GGA-PBEsol predicts that the Hf_Y defect in YSeH in P-6m2 (at a (0001) biaxial strain of +0.5% (ordered structure's axes), site fraction 1/8) has a calculated widest DOS gap near the Fermi level E_F of 1.174 eV and a calculated occupied-unoccupied gap of 0.000 eV.
HSE06 hybrid DFT predicts that the neutral V_In defect in CsInO2 in P6_3/mmc (32-site supercell) has a calculated widest DOS gap near the Fermi level E_F of 2.135 eV, a calculated occupied-unoccupied gap of 0.175 eV, a net magnetic moment of the simulation cell (spin only) of 3 Bohr magnetons and a largest local spin magnetic moment μ_spin of 0.445 Bohr magnetons.
HSE06@PBE gives ordered W0.5Mo0.5SeTe in P3m1 a calculated widest DOS gap near the Fermi level E_F of 1.004 eV and a calculated occupied-unoccupied gap of 1.004 eV.
r2SCAN meta-GGA gives chalcopyrite CdSiAs2 in I-42d a calculated widest DOS gap near the Fermi level E_F of 1.073 eV and a calculated occupied-unoccupied gap of 1.073 eV. When CdSiAs2 (I-42d) is measured, the band gap is 1.6 eV.
revPBE+D3(BJ) gives the C_N defect (next to 2 Ge and 2 Si) in ordered Ge1.5Si1.5N4 in R-3m (substitution level 1/16) a calculated widest DOS gap near the Fermi level E_F of 0.889 eV and a calculated occupied-unoccupied gap of 0.000 eV.
PBE+D3(BJ) predicts that GeSn2N4 in Pm has a calculated widest DOS gap near the Fermi level E_F of 0.342 eV and a calculated occupied-unoccupied gap of 0.342 eV.
r2SCAN meta-GGA predicts that the C_As defect in GaAs in P3m1 (substitution level 1/18) has a calculated widest DOS gap near the Fermi level E_F of 0.793 eV and a calculated occupied-unoccupied gap of 0.000 eV. When GaAs (phase not stated) is measured, the band gap is 1.42 eV (approximate, undoped).
rev-vdW-DF2 predicts that ordered W0.25Mo0.75Se2 in Pmm2 has a calculated widest DOS gap near the Fermi level E_F of 0.828 eV and a calculated occupied-unoccupied gap of 0.828 eV.
PBE+D3(BJ) predicts that the N_O defect in α-quartz SiO2 in P3_121 (substitution level 1/18) has a calculated widest DOS gap near the Fermi level E_F of 4.327 eV and a calculated occupied-unoccupied gap of 1.132 eV. Experimentally, undoped SiO2 (quartz, P3121) has a band gap of 9.0 eV (approximate).
HSEsol gives the Hg_B defect in BAl3N4 in P-43m (substitution level 1/4) a calculated widest DOS gap near the Fermi level E_F of 4.074 eV and a calculated occupied-unoccupied gap of 0.000 eV.
PBE+D3 predicts that wurtzite GaN in P6_3mc has a calculated widest DOS gap near the Fermi level E_F of 2.038 eV and a calculated occupied-unoccupied gap of 2.038 eV. As measured, GaN (P63mc) has a band gap of 3.39 eV (2H, 300 K).
PBEsol0 gives the Pb_Al defect (site 3 of 5) in ordered AlP0.4As0.6 in R3m (substitution level 1/15) a calculated widest DOS gap near the Fermi level E_F of 0.836 eV, a net magnetic moment of the simulation cell (spin only) of 1 Bohr magnetons and a largest local spin magnetic moment μ_spin of 0.093 Bohr magnetons.
GGA-PBEsol gives the neutral V_Ga defect in ordered CuGa0.5Al0.5Se2 in I-4 (40-site supercell) a calculated widest DOS gap near the Fermi level E_F of 0.616 eV and a calculated occupied-unoccupied gap of 0.000 eV. In experiments on undoped CuGa0.5Al0.5Se2 (alloy), the band gap is 2.21 eV (single crystal, 10 K, from A exciton series, wavelength-modulated reflectivity).
DFT-LDA gives ordered Sc0.5In0.25Al0.25N in Cm a calculated widest DOS gap near the Fermi level E_F of 1.207 eV and a calculated occupied-unoccupied gap of 1.207 eV.
PBE+D3(BJ) predicts that the Bi_Sb defect in SbSI in Pnma (substitution level 1/8) has a calculated widest DOS gap near the Fermi level E_F of 1.528 eV and a calculated occupied-unoccupied gap of 1.528 eV. In the lab, undoped SbSI (paraelectric, Pnma) shows an optical gap of 1.95 eV (300 K, optical absorption edge).
r2SCAN meta-GGA gives the Pb_Lu defect in LuScB2S6 in R-3 (substitution level 1/4) a calculated widest DOS gap near the Fermi level E_F of 1.766 eV and a calculated occupied-unoccupied gap of 0.000 eV.